First-principles data

Within GGA-PBEsol, phosphorus at the tellurium position (P(Te)) (4-fold site) in Sc4N2Te3 (space group Pnma) (1 of 12 replaced) is found to have a calculated largest gap near E_F of 0.861 eV and a calculated electronic gap between occupied and empty levels of 0.000 eV.
Indium at the aluminum position (In(Al)) in rhombohedral BiAlO3 (space group R3c) (1 of 8 replaced) was studied in GW (G0W0 from HSE06), where its calculated largest gap near E_F equals 4.281 eV and its calculated electronic gap between occupied and empty levels equals 4.281 eV.
Within GGA-PBEsol, a neutral gallium vacancy (V(Ga)) (site 2 of 4) in Ga4Al2PAs5 (space group Pm) (24-site supercell) is found to have a calculated largest gap near E_F of 0.591 eV and a calculated electronic gap between occupied and empty levels of 0.000 eV.
Within HSE, Co substituting for Sn in 1T-SnSe2 (space group P-3m1) (1 in 9) is found to have a calculated largest gap near E_F of 0.586 eV, a calculated electronic gap between occupied and empty levels of 0.258 eV and a largest single-site spin moment (m_max) of 0.403 Bohr magnetons. Measurements on undoped SnSe2 (P-3m1) find a band gap of 1.02 eV.
Within DD-RSH-CAM+SOC, selenium at the oxygen position (Se(O)) in rutile stannic oxide (3.12% Se doping) is found to have a calculated largest gap near E_F of 2.728 eV and a calculated electronic gap between occupied and empty levels of 2.728 eV. In the lab, undoped SnO2 (rutile, P42/mnm) shows a band gap of 3.7 eV.
Within HSE, barium at the calcium position (Ba(Ca)) in CaZr2TeO8 (space group Cmmm) (1 of 4 replaced) is found to have a calculated largest gap near E_F of 3.867 eV and a calculated electronic gap between occupied and empty levels of 3.867 eV.
Yttrium at the strontium position (Y(Sr)) (site 3 of 3) in Sr3Sc4O9 (space group R3) (1 of 6 replaced) was studied in HISS, where its calculated largest gap near E_F equals 4.424 eV, its calculated electronic gap between occupied and empty levels equals 1.294 eV, its net spin magnetisation per cell equals 1 Bohr magnetons and its largest single-site spin moment (m_max) equals 0.066 Bohr magnetons.
Indium at the germanium position (In(Ge)) in Sr3GeO5 (space group I4/mcm) (1 of 4 replaced) was studied in HSE, where its calculated largest gap near E_F equals 3.712 eV, its calculated electronic gap between occupied and empty levels equals 0.000 eV, its net spin magnetisation per cell equals 1 Bohr magnetons and its largest single-site spin moment (m_max) equals 0.250 Bohr magnetons.
Palladium at the silicon position (Pd(Si)) in chalcopyrite magnesium silicon arsenide (1 of 16 replaced) was studied in DFT-LDA, where its calculated largest gap near E_F equals 0.449 eV and its calculated electronic gap between occupied and empty levels equals 0.000 eV. Measurements on undoped MgSiAs2 (I-42d) find an optical gap of 1.83 eV (at an unstated temperature).
Within HSE12s, FrK2F3 (space group P-3m1) is found to have a calculated largest gap near E_F of 7.552 eV, a calculated electronic gap between occupied and empty levels of 7.552 eV, a Voigt–Reuss–Hill shear modulus of 15.27 GPa, a VRH-averaged elastic modulus E of 39.41 GPa, an elastic stiffness constant C11 of 51.88 GPa and an elastic stiffness constant C12 of 21.31 GPa.
A neutral barium vacancy (V(Ba)) (3-fold site) in Ba2ZnAsSb (space group P21/m) (30-site supercell) was studied in TM, where its calculated largest gap near E_F equals 0.505 eV and its calculated electronic gap between occupied and empty levels equals 0.000 eV.
Within HSE, elpasolite Rb2NaCuF6 is found to have a calculated largest gap near E_F of 5.018 eV, a calculated electronic gap between occupied and empty levels of 3.896 eV and a largest single-site spin moment (m_max) of 1.213 Bohr magnetons.
Within HSE, tantalum at the vanadium position (Ta(V)) in CaV2O6 (calcium metavanadate) (space group C2/m) (1 of 6 replaced) (remark: doubtful: the cell isn't fully relaxed) is found to have a calculated largest gap near E_F of 4.535 eV and a calculated electronic gap between occupied and empty levels of 4.535 eV.
Within r2SCAN+D3(BJ)-ATM, a neutral sulfur-on-selenium antisite (S(Se)) in CdZn3S3Se (space group Cm) (32-site supercell) is found to have a calculated largest gap near E_F of 2.129 eV and a calculated electronic gap between occupied and empty levels of 2.129 eV.
Within DD-r2SCANH, a neutral Te vacancy (site 2 of 5) in CdZn4Te5 (space group Cm) (30-atom cell) is found to have a calculated largest gap near E_F of 2.405 eV and a calculated electronic gap between occupied and empty levels of 2.405 eV.
A neutral Se vacancy (site 3 of 3) in Ga2TeSe (space group P3m1) (36-atom cell) was studied in HSE06+D3(BJ), where its calculated largest gap near E_F equals 0.555 eV and its calculated electronic gap between occupied and empty levels equals 0.555 eV. In the lab, GaTe0.5Se0.5 (alloy, monoclinic, C2/m) shows a band gap of 1.8 eV (nanostructure, photoluminescence).